formula & symmetry & system & lab value & method & remark & net moment [μB/atom] \\
\hline
LiPdVO4 & Imma & - & - & r²SCAN & - & 0.00 \\
PbFeZr2O6 & No. 123 & - & - & LDA & - & 0.40 \\
LaGdCuO4 & No. 107 & ε_biax = +1.5% in the (001) plane, all other strains zero & - & PBE & - & 0.99 \\
Fe5CoSe6 & No. 164 & +1.5% [11-20] uniaxial strain & - & r²SCAN & doubtful: the cells may be in different spin or electronic states, so their differences needn't come from the stated change & 1.33 \\
CrMnV2O8 & No. 12 & - & - & SCAN & - & 0.58 \\
Fe7Pd & No. 65 & - & - & PBEsol & - & 2.17 \\
SrVFeO4 & Cm & - & - & PBE+U & - & 0.00 \\
Fe2Pt2PdNi & Cm & - & - & PBEsol & - & 1.25 \\
EuGa4 & No. 139 & ε_biax = +4.5% in the (001) plane, all other strains zero & unstrained EuGa4 (I4/mmm): saturation moment per atom = 1.38 μB (single crystal, in a saturating field, saturation magnetization) & PBE & - & 1.38 \\
Mn3PtNi2Sb3 & No. 156 & (0001) plane strained biaxially by -3% & - & PW91 & - & 1.33 \\
Co5Ni & No. 10 & (001) plane strained biaxially by +0.75% & - & PBEsol & - & 1.46 \\
VTaO4 & I-4m2 & - & - & LAK & - & 0.33 \\
MnGa4 & No. 229 & - & - & SCAN & - & 0.00 \\
TlFeGaF6 & No. 102 & - & - & PBE+U & - & 0.44 \\
VPtS4 & No. 164 & - & - & LDA & - & 0.17 \\
MnCoPt3Pd3 & No. 115 & -3.6% [001] uniaxial strain & - & PBEsol & - & 0.94 \\